Computed values

Within PBEsol, the Ga_Al defect in tetragonal IrCoAl₂ (space group P4/mmm, tetragonal) (25% Ga) is found to have a spin polarization near EF of 9.73 %, a total spin magnetic moment of the cell of 0.416 μ_B and a highest spin magnetic moment among all atomic sites of 0.260 μ_B.

The Ge_Al defect in rhombohedral Bi₂FeAlO₆ (space group R3, rhombohedral) (1 in 4) was studied in WC, where its total spin magnetic moment of the cell equals 19 μ_B and its highest spin magnetic moment among all atomic sites equals 3.632 μ_B.

Within MACE-MPA-0+D3(BJ) (machine-learned potential), trigonal Ba₃SrTaNbO₉ (space group P3m1, trigonal) is found to have a V/N of 15.8 Å^3/atom.

Within bond-order (force field), orthorhombic Cd₂ZnTe₃ (space group Cmc2₁, orthorhombic) is found to have a V/N of 31.7 Å^3/atom.

the tetragonal LaIrGe₃(100) surface (space group I4mm, tetragonal) (6.7 Å film) was studied in PBE, where its surface energy equals 0.96 J m⁻².

monoclinic Zn₁₅PS₁₄ (space group Cm, monoclinic) was studied in PBE (remark: doubtful), where its highest spin magnetic moment among all atomic sites equals 0.018 μ_B.

Within HSE06, a sheet of BiSbI5Br is found to have a theoretical electronic band gap of 2.95 eV.

A sheet of α-SnO (space group P4/nmm) (2 layers) was studied in revPBE+D3(BJ), where its E_vac − E_VBM equals 4.40 eV. Experiment gives SnO (P4/nmm) an ionisation energy of 4.65 eV (film, p-type, measured in air, photoelectron spectroscopy in air).

Within LDA, monoclinic Ta₁₀NbV (space group C2/m, monoclinic) is found to have a theoretical electronic band gap of 0.00 eV.

Within PBEsol, rhombohedral NiPt (space group R-3m, rhombohedral) is found to have an E_form of -0.05 eV atom⁻¹. In experiments on NiPt (P4/mmm), the formation enthalpy is -0.096 eV/atom (298 K, calorimetry).

The Ni_Ti defect in orthorhombic Sr₃HfTi₂O₉ (space group Cmmm, orthorhombic) (1 in 4) was studied in PBEsol, where its substitutional energy equals 8.06 eV.

The (110) surface of β1-NiZn (space group P4/mmm) (7.5 Å film) was studied in PBEsol, where its surface energy equals 1.96 J m⁻².